{"compound": "ordered In0.6Al0.4P", "space_group": "No. 160", "method": "r²SCAN", "mean atomic volume [Å³/atom]": 23.6}
{"compound": "PdBa2Ge", "space_group": "No. 160", "method": "HSE12", "mean atomic volume [Å³/atom]": 40.4}
{"compound": "ordered PbSe0.8Te0.2", "space_group": "No. 166", "method": "PBEsol", "mean atomic volume [Å³/atom]": 29.3}
{"compound": "CuAuLa2", "space_group": "No. 225", "method": "HSE06", "mean atomic volume [Å³/atom]": 26.2}
{"compound": "AlRhTiMg", "space_group": "No. 216", "method": "LDA", "mean atomic volume [Å³/atom]": 14.6}
{"compound": "CdHf5", "space_group": "No. 123", "method": "HSE06", "mean atomic volume [Å³/atom]": 22.5}
{"compound": "Y2SbO2", "space_group": "I4/mmm", "method": "r²SCAN", "mean atomic volume [Å³/atom]": 19.6}
{"compound": "GaPdRuTi", "space_group": "No. 119", "method": "TM", "mean atomic volume [Å³/atom]": 14.3}
{"compound": "WCd2MgO6", "space_group": "No. 146", "system": "external pressure of 10 GPa", "method": "PBEsol", "mean atomic volume [Å³/atom]": 10.9}
{"compound": "FeCu2Pt", "space_group": "P4/mmm", "method": "HSE06", "mean atomic volume [Å³/atom]": 13.3}
{"compound": "4H-SnS2", "method": "r2SCAN+D3(BJ)", "mean atomic volume [Å³/atom]": 23.0}
{"compound": "SO2", "space_group": "No. 41", "system": "external pressure of 2 GPa", "method": "r2SCAN+D4", "mean atomic volume [Å³/atom]": 15.1, "expt.": "SO2 (Aea2) at ambient pressure: volume 18.45 Å³/atom (143 K, diffraction)"}